Simulation summary

compound; space group; system; measured; theory; remark; result
rhombohedral Ga3Al3B2P8; #160; -; -; HISS+SOC; -; calculated smallest direct gap 1.842 eV
rhombohedral Hg5S3SeTe; #160; -; -; PET-OMat-S (machine-learned potential); -; bulk modulus 42 GPa
rhombohedral CsKBr2; #166; external pressure of 3 GPa; -; SG4; -; calculated band gap 4.71 eV
tetragonal Pb6HgSe7; #139; -; -; GFN1-xTB (tight binding); -; bulk modulus 90 GPa
hexagonal potassium metagallate (KGaO2); #194; -; KGaO2 (Pbca): volume 15.07 Å³/atom (diffraction); SevenNet-l3i5 (machine-learned potential); -; volume 12.7 Å³/atom
rhombohedral Ga2LuAlS6; #146; -; -; HSE06 hybrid DFT; -; volume 19.5 Å³/atom
cubic Cs2SrCdCl6; #225; -; -; DFT (PBEsol); -; "Poisson's ratio (Hill average) 0.321; longitudinal speed of sound in a polycrystal 3.520 km/s; transverse speed of sound in a polycrystal 1.808 km/s; elastic Debye temperature 190.8 K"
rhombohedral NaRhSe2; #166; -; -; TM; -; volume 20.0 Å³/atom
monoclinic Na2AcLuSe4; #10; -; -; optB86b-vdW; doubtful; mean electron effective mass 0.49 m_e
monoclinic BeSiBiSb; #9; -; -; DFT (PBEsol); doubtful; "mean electronic relative permittivity 16.32; long-wavelength refractive index (mean over directions) 4.040"
tetragonal Ag2Rh5; #139; +3% [001] uniaxial strain, lateral dimensions fixed; -; r2SCAN meta-GGA; -; "mean distance to the nearest neighbour 2.684 Å; shortest distance from Ag to its first shell of neighbours 2.720 Å; longest distance from Ag to its first shell of neighbours 3.036 Å"
tetragonal ZrTi2PtO; #140; -; -; HISS; -; density of states within about 0.2 eV of the Fermi level 0.421 states/eV per atom
orthorhombic HfNb5Pd2; #71; (100) biaxial strain, ε∥ = +2%, ε⊥ = 0; -; DFT (PBEsol); without LO-TO splitting; highest zone-center phonon frequency 208 cm-1
tetragonal SrAuAl3; #107; -; -; r2SCAN meta-GGA; doubtful; Drude plasma energy (along c) 5.352 eV
rhombohedral CsRb2TlCl6; #146; -; -; PET-OMat-S (machine-learned potential); -; formation energy -1.65 eV/atom
MgZnSe2; P-4m2; at 4 GPa; -; DFT (PBEsol); without LO-TO splitting; highest zone-center phonon frequency 331 cm-1